DFT results

Q: What does r²SCAN give for a neutral O vacancy in La7Sc8ThO24 in P1?
A: The change in total supercell magnetisation on introducing a vacancy is 0.00 μ_B.

Q: What does r²SCAN+rVV10 give for LiPd2ScTe2 in I-42d?
A: The incompressibility is 83 GPa.

Measurements on BaPr2NiO5 (Immm) find a volume of 14.85 Å³/atom (diffraction).
Task: estimate the r²SCAN result for BaPr2NiO5 in P4/mbm.
Answer: mean atomic volume 14.6 Å3/atom

Q: What does HSE give for SmMoN3 in R3c?
A: The mean atomic volume is 12.4 Å3/atom.

Q: What does HSE give for CeAl31N32 in P-43m?
A: The computed bandgap is 1.94 eV.

Task: estimate the r²SCAN result for InAlF4 in Pnma.
Answer: clamped-ion permittivity ε∞ computed with the r2SCAN functional 3.31

Task: estimate the r²SCAN result for Cu3AgBe4 in P4/mmm.
Answer: mean atomic volume 10.3 Å3/atom

Task: estimate the r²SCAN+rVV10 result for LaB9 in P-3m1.
Answer: mass density 3.66 g/cm^3, signed distance to the hull of all other phases (positive above) 38 meV/atom, cohesive energy per atom 6.50 eV atom⁻¹ and DOS(EF) 0.07 per eV per atom

In the lab, CuAl (η, C2/m) shows a density of 5.31 g/cm³.
Q: What does r²SCAN give for CuAl in Pmma?
A: The mass density is 5.80 g/cm^3, the signed distance to the hull of all other phases (positive above) is 36 meV/atom, the cohesive energy per atom is 3.95 eV atom⁻¹ and the DOS(EF) is 0.17 per eV per atom.

Q: What does r²SCAN+rVV10 give for InGaN2 in Pmc21?
A: The mean atomic volume is 13.2 Å3/atom.

Task: estimate the r²SCAN result for Sc2ZrTi2N5 in Immm (without spin polarization).
Answer: mass density 5.38 g/cm^3, cohesive energy per atom 6.73 eV atom⁻¹ and DOS(EF) 0.299 per eV per atom

Task: estimate the r²SCAN result for La3RuPt2In3 in P-6.
Answer: mass density 9.77 g/cm^3, signed distance to the hull of all other phases (positive above) 34 meV/atom, cohesive energy per atom 4.94 eV atom⁻¹ and DOS(EF) 0.66 per eV per atom

Task: estimate the r²SCAN result for Na6MgScAl3SnO12 in C2.
Answer: mean atomic volume 10.4 Å3/atom

Q: What does r²SCAN give for Pb6Sc7Hf8N12 in C2/m?
A: The mean atomic volume is 15.7 Å3/atom.

Q: What does r²SCAN+U give for BaLaF5 in P6_3/mmc?
A: The mean atomic volume is 16.1 Å3/atom.

Task: estimate the r²SCAN result for SrMgB2O5 in P2_1.
Answer: computed bandgap 5.76 eV